Simulation summary

compound	space group	system	experiment	theory	bulk modulus [GPa]
Pd8InBi2	Immm	-	-	r2SCAN	137
Cu2Ni7O12	C2/m	-	-	r2SCAN+U	158
titanium(III) oxide	C2/c	-	Ti2O3 (R-3c): bulk modulus 207.6 GPa (adiabatic)	r2SCAN+U	180
K2NaAlH6	Fm-3m	-	-	r2SCAN	30
RuO2	Pbcn	-	RuO2 (phase not stated): bulk modulus 270 GPa (isothermal)	r2SCAN	252
NaGaSn	F-43m	-	-	r2SCAN+rVV10	38
LaMn2Ni3	Cmmm	-	-	r2SCAN	106
NiCr2GeO6	R3	-	-	r2SCAN+U	228
Mn3Zn	P4/nmm	-	-	r2SCAN	85
CuFe2O2F4	P4_2/mnm	-	-	r2SCAN+U	152
Mn6IrGa	Fm-3m	-	-	r2SCAN	68
YTi2O5	Pmn2_1	-	-	r2SCAN+U	103
Mn5ZnN2	Cmmm	-	-	r2SCAN	114
lanthanum ferrite	Cmcm	-	LaFeO3 (Pnma): bulk modulus 170 GPa (powder, 290 K, high-pressure neutron diffraction to 5.5 GPa)	r2SCAN	108
Co2Al3	I4/mmm	-	-	r2SCAN	161
NaAgF2	P6_3/mmc	-	-	r2SCAN	64
B6OS6	P-3m1	-	-	r2SCAN+rVV10	57
VS	P63/mmc	-	-	r2SCAN	97
La4310	I4/mmm	-	La4Ni3O10 (monoclinic trilayer Ruddlesden-Popper, P21/c): bulk modulus 188 GPa (powder, 300 K, high-pressure synchrotron XRD)	r2SCAN	183
V4CoGa3	P-4m2	-	-	r2SCAN	125
Li2Ba4ScOsO6F6	I4/mmm	-	-	r2SCAN+rVV10	112
ZnMnO2	I-42m	-	-	r2SCAN+U	134
BiTi3N3	P4/nmm	non-spin-polarized	-	r2SCAN	105
Co2Ni3	I4/mmm	-	-	r2SCAN	223
CuGa2PS2	I-4m2	-	-	r2SCAN+rVV10	89
ScTi7Fe8	Pm-3m	-	-	r2SCAN	195
Ti2SnSe6	P-31m	-	-	r2SCAN+rVV10	34
titanium diselenide	Fd-3m	-	-	r2SCAN+rVV10	51
Fe3Sn	Pm-3m	-	-	r2SCAN	141
LuMnCoSi2	P4/nmm	-	-	PBEsol	158
CdFe2S4	P-3m1	-	-	r2SCAN+rVV10	43
CsAgMoS4	I-4	-	-	r2SCAN+rVV10	20